{"formula": "trigonal CuSbPCl", "sg": "P3m1", "case": "two-dimensional crystal, 1 layer", "xc": "PBE+D3(BJ)", "formation energy [eV atom⁻¹]": -0.1}
{"formula": "rhombohedral AlGaSb2", "sg": "R3m", "xc": "DFT-PBE", "formation energy [eV atom⁻¹]": -0.2}
{"formula": "IrPtRh2Ni2Al6", "sg": "I4mm", "xc": "DFT-PBE", "formation energy [eV atom⁻¹]": -0.9}
{"formula": "orthorhombic RuGeS", "sg": "Pmn2_1", "xc": "DFT-PBE", "formation energy [eV atom⁻¹]": -0.4}
{"formula": "monoclinic ZrHf3SSe7", "sg": "Cm", "case": "two-dimensional crystal, 1 layer", "xc": "PET-MAD-S 1.6+D3(BJ) (machine-learned potential)", "formation energy [eV atom⁻¹]": -1.5}
{"formula": "orthorhombic Cu2Zn3Ca", "sg": "Cmmm", "xc": "DFT-PBEsol", "formation energy [eV atom⁻¹]": -0.2}
{"formula": "rock-salt HfN", "sg": "Fm-3m", "xc": "DFT (LDA)", "remark": "doubtful: it includes the strain energy of another functional's geometry", "formation energy [eV atom⁻¹]": -2.2, "observed": "formation enthalpy -88.2 kcal/mol (B1, 298 K)"}
{"formula": "rhombohedral BiV6Sb3", "sg": "R3m", "xc": "MS2", "remark": "doubtful: it includes the strain energy of another functional's geometry", "formation energy [eV atom⁻¹]": -0.2}
{"formula": "orthorhombic AgCuO", "sg": "Cmme", "xc": "DFT (r2SCAN)", "formation energy [eV atom⁻¹]": -0.4}
{"formula": "NbSn2", "sg": "Fddd", "xc": "DFT (r2SCAN)", "remark": "doubtful: it includes the strain energy of another functional's geometry", "formation energy [eV atom⁻¹]": -0.1}
{"formula": "orthorhombic titanium monosilicide", "sg": "Cmmm", "xc": "DFT-PBEsol", "formation energy [eV atom⁻¹]": -0.6, "observed": "TiSi (Pnma): formation enthalpy -143 kJ/mol (mass spectrometry)"}
{"formula": "AuScSSe", "sg": "P3m1", "xc": "DFT (LDA)", "remark": "doubtful: it includes the strain energy of another functional's geometry", "formation energy [eV atom⁻¹]": -0.9}
{"formula": "SnSi3", "sg": "Pmma", "xc": "PET-MAD-S 1.6 (machine-learned potential)", "formation energy [eV atom⁻¹]": 0.1}
{"formula": "tetragonal Sn2Ag3Ni3", "sg": "P-4m2", "xc": "WC", "remark": "doubtful: it includes the strain energy of another functional's geometry", "formation energy [eV atom⁻¹]": 0.0}
{"formula": "rhombohedral AlCu", "sg": "R-3m", "xc": "DFT-PBEsol", "formation energy [eV atom⁻¹]": -0.1, "observed": "AlCu (η2, C2/m): formation enthalpy -39.9 kJ/mol"}
{"formula": "monoclinic Mg4Ca2AsN3", "sg": "Cm", "xc": "PET-MAD-S 1.6 (machine-learned potential)", "formation energy [eV atom⁻¹]": -0.9}